Calculated properties

[PBE+U] ilmenite cobalt metastannate in No. 148: volume = 11.8 Å³/atom
[PET-OMat-S (machine-learned potential)] Ni3 Ru7 in No. 38, biaxially strained by +0.8% in the (100) plane: volume = 13.1 Å³/atom
[GGA-PBE] Hg2 Mg1 S2 Se1 in No. 156: volume = 26.8 Å³/atom
[PET-OMat-S (machine-learned potential)] CeScSi-type GdTiGe: volume = 21.6 Å³/atom [measured: volume 21.43 Å³/atom (diffraction)]
[r²SCAN+D3(BJ)] zinc-blende aluminum antimonide: volume = 29.0 Å³/atom [measured: volume 28.86 Å³/atom (diffraction)]
[rVV10] Cd1 Pb1 S2 in No. 123: volume = 24.4 Å³/atom
[vdW-DF-cx] rhombohedral BaTiO3 in R3m: volume = 12.9 Å³/atom [measured: volume 12.84 Å³/atom (diffraction)]
[PET-OMat-S (machine-learned potential)] Ca2 Cr1 O6 Ti1 in No. 123: volume = 11.4 Å³/atom
[LAK] Ga1 N3 Sc2 in No. 164, biaxially strained by -1.2% in the (0001) plane: volume = 10.8 Å³/atom
[PET-MAD-S 1.6+D3(BJ) (machine-learned potential)] GaAl3O6 in Cm, +1% uniaxial strain along [100]: volume = 9.6 Å³/atom
[GGA-PBE] Sr5Rh12Co2C10 in Fmmm: volume = 13.2 Å³/atom
[PET-MAD-S 1.6 (machine-learned potential)] ordered SnS₀.₅Se₀.₅ in No. 123, under 2 GPa: volume = 25.2 Å³/atom
[DFT-LDA] ZnSiN₂ (zinc silicon nitride) in No. 156, under 3 GPa: volume = 10.0 Å³/atom
[CHGNet 0.3.0 (machine-learned potential)] cubic CaVO₃: volume = 11.4 Å³/atom
[GGA-PBEsol] Pd1 Si2 Ti1 in No. 26, biaxially strained by +3% in the (001) plane: volume = 14.8 Å³/atom
[GGA-PBEsol] Br1 Cs2 I5 Pb1 in No. 107: volume = 42.4 Å³/atom
[r²SCAN] Cd1 Mg2 O4 Zn1 in No. 12, biaxially strained by -2% in the (100) plane: volume = 10.3 Å³/atom
[GGA-PBEsol] MgZn2O3 in P3m1: volume = 11.9 Å³/atom
[GGA-PBEsol] K2 Nb1 O6 Ta1 in No. 160: volume = 12.7 Å³/atom
[PET-OMat-S (machine-learned potential)] Pt2NCl in P-4m2, +0.8% biaxial strain in the (001) plane: volume = 15.9 Å³/atom
[r²SCAN] cubic germanium selenide: volume = 22.2 Å³/atom [measured: GeSe (Pnma): volume 22.91 Å³/atom (diffraction)]
[PET-MAD-S 1.6 (machine-learned potential)] NaSi (sodium silicide) in No. 225: volume = 24.5 Å³/atom [measured: NaSi (C2/c): volume 24.23 Å³/atom (293 K, diffraction)]
[MEAM (force field)] Cu3Au-type TiPt₃, biaxially strained by -2.4% in the (001) plane: volume = 15.1 Å³/atom [measured: unstrained TiPt3 (Pm-3m): volume 14.80 Å³/atom (diffraction)]
[GGA-PBE] delta-tungsten mononitride in No. 187, -1.5% uniaxial strain parallel to [112̄0]: volume = 10.3 Å³/atom [measured: unstrained WN (P-6m2): volume 10.23 Å³/atom (diffraction)]